Simulation summary

## GePZr3 (Cmcm)
HSEsol results
volume: 19.4 A^3/atom

## Zr6CuSn (Pm-3), -1% uniaxial strain along [111]
SevenNet-l3i5 (machine-learned potential) results
volume: 21.1 A^3/atom

## Ni3Pd3Pt2 (R3m), under an applied pressure of 4 GPa
GGA-PBEsol results
volume: 13.1 A^3/atom

## TaCu5Al4 (P4/mmm)
GGA-PBEsol results
volume: 13.2 A^3/atom

## bismuth tungsten oxide (C2/m), uniaxial [010] strain of -1.5%
PET-OMat-S+D3(BJ) (machine-learned potential) results
volume: 14.0 A^3/atom
lab value: unstrained Bi2WO6 (C2/m): volume 14.40 Å³/atom (diffraction)

## IrPtGe2Si2 (R-3m), +2.4% biaxial strain in the (0001) plane
r²SCAN results
volume: 16.9 A^3/atom

## As4CaSr2Tl2 (C2/m)
GGA-PBEsol results
volume: 26.7 A^3/atom

## In2CdS4 (Fd-3m)
SevenNet-0 (machine-learned potential) results
volume: 23.9 A^3/atom
lab value: volume 22.48 Å³/atom (diffraction)